According to r2SCAN, Sc2(CO3)3 (space group I213, No. 199) has an average Bader volume of Sc of 8.9 Å³, an average Bader volume of C of 3.2 Å³ and an average Bader volume of O of 14.6 Å³.
According to r2SCAN+rVV10, SrCaP2 (space group P-62m) has an electric field gradient V_zz at Sr of -2.90 ×10²¹ V/m², an EFG asymmetry parameter η at the Sr site of 0.35, an absolute value of the nuclear quadrupole coupling constant of strontium of 21.4 MHz, a highest Sr NQR frequency of 3.53 MHz, an electric field gradient V_zz at Ca of -1.21 ×10²¹ V/m² and an EFG asymmetry parameter η at the Ca site of 0.09.
According to r2SCAN, YCoB4 (space group I4/mmm) has a modulus of rigidity (G) of 160 GPa, a Young modulus of 379 GPa, a transverse contraction ratio of 0.19, a density of 5.32 g cm⁻³, a B of 203 GPa and a universal elastic anisotropy (A_U) of 0.14.
According to r2SCAN, CuGeAs2 (space group I-42d, No. 122) has a reflectance at 450 nm of 34 %, a reflectance at 550 nm of 29 %, a reflectance at 633 nm of 28 % and a reflectance at 650 nm of 28 %.
At the r2SCAN level, TiCo2Cu (space group Fm-3m, No. 225) shows an unscreened Drude plasma frequency ħω_p of 3.96 eV, a lowest plasmon energy ħω_pl of 14.18 eV, a percentage of solar radiation absorbed by an opaque slab of 40 %, a luminous transmittance T_lum for a 10 nm thin film of 19 % and an avg. Im ε_inter for λ from 800 to 2500 nm of 43.
According to r2SCAN+rVV10, EuSc2Te4 (space group P2/m, No. 10) has a bulk resistivity times mean free path along the axis where the product is largest of 656 ×10⁻¹⁶ Ω m² and a current spin polarisation P of 87 %.
According to r2SCAN+U, Bi2MnF8 (space group C2/m, No. 12) has a m_e* along b of 0.66 m_0, an electron effective mass m_e* at 3° from the (001) normal of 0.67 m_0 and a m_e* at 3° from a of 1.6 m_0.
According to r2SCAN, Y4CoIn (space group F-43m) has a nearest-neighbour Y–Co distance of 2.78 Å, a shortest In–In distance of 3.17 Å and a nearest-neighbour Y–In distance of 3.23 Å.
At the r2SCAN level, Y6GeAs2Se3 (space group C2/m) shows a band center ε_4s − E_F of occupied As states of -11.40 eV, an occupation n_4p per As atom of 4.0, a band center ε_4p − E_F of occupied As states of -3.26 eV, an occupation n_4p per Se atom of 4.7 and a band center ε_4p − E_F of occupied Se states of -4.76 eV.
At the r2SCAN+rVV10 level, C11H15NO3 (space group P-1) shows an occupation n_2p per N atom of 3.5 and a nitrogen 2p band centre (filled states only, valence band top at zero) of -5.83 eV.
At the HSE06 level, RaLaCoIrO6 (space group P1, No. 1) shows a computed minimum vertical gap between the valence and conduction bands of 1.25 eV.
At the r2SCAN level, BaMgAgAl2 (space group Imm2, No. 44) shows a cell volume per atom of 25.1 Å³/atom.
At the r2SCAN level, Ti3MnGa2C2 (space group P3m1, No. 156) shows a maximum spin moment within an atomic sphere of 2.36 Bohr magnetons.
According to r2SCAN, La3Ni2Si4 (space group C2/m, No. 12) has an occupation n_3p per Si atom of 3.0 and a band center ε_3p − E_F of occupied Si states of -2.65 eV.
At the r2SCAN level, LuRuB2 (space group Pnma) (remark: metallic, and in good metals electrons carry most of the heat) shows a bulk-to-shear modulus ratio of 1.65, a compressional wave velocity of 5.98 km s⁻¹, a v_t of 3.46 km s⁻¹, a v_m of 3.84 km s⁻¹, a Debye temperature of 501 K and a minimal lattice thermal conductivity (k_min) of 1.4 W/m-K. When LuRuB2 (Pnma) is measured, the Debye temperature is 487 K (from the low-temperature heat capacity).
According to r2SCAN, FeCoPt2 (space group I4/mmm, No. 139) has a mean Bader effective charge Q_B of Fe of 0.87 e, a mean Bader effective charge Q_B of Co of 0.51 e and a mean Bader effective charge Q_B of Pt of -0.69 e.
According to r2SCAN, LaIrP (space group I41md, No. 109) has a Fermi-level density of states of 0.53 per eV per atom.
According to r2SCAN, Ca2Ir4Ga3Al (space group P-4m2, No. 115) has a real relative permittivity (n² − k²) at 633 nm of -1.6 and an imaginary part of the dielectric function at 633 nm of 23.
At the r2SCAN level, Y4MgAl12 (space group Im-3m, No. 229) shows an ε″ (interband, 3 eV) of 15 and an ε″ (interband, 5 eV) of 6.7.
According to r2SCAN, V5Al3 (space group I4/mmm) has a CIELAB lightness of 79, an a* coordinate in CIELAB color space of 0.00, a CIE b* of -1 and a CIELAB chroma C* of 1.
At the r2SCAN level, SrNiGeN (space group P4/nmm, No. 129) shows an unscreened plasma frequency of 2.95 eV, a root-mean-square Fermi velocity of 4.23 ×10⁵ m/s, an electrical resistivity times electron MFP of 26.0 ×10⁻¹⁶ Ω m², a plasma frequency along the direction where it is lowest of 2.06 eV, a maximum plasma energy ħω_p of 3.31 eV and a resistivity–mean free path product along the best axis of 22.3 ×10⁻¹⁶ Ω m².
At the r2SCAN level, Cu3Ag (space group Pmmm, No. 47) shows an ε″ (interband, 3 eV) of 5.9 and an ε″ (interband, 5 eV) of 5.4.
At the r2SCAN level, Mn3FeAs2 (space group Ibam, No. 72) shows an occupation n_4p per As atom of 4.2 and a band center ε_4p − E_F of occupied As states of -4.41 eV.
At the r2SCAN level, YbGa2 (space group P6/mmm, No. 191) shows an average Bader volume of Yb of 16.8 Å³ and an average Bader volume of Ga of 22.2 Å³.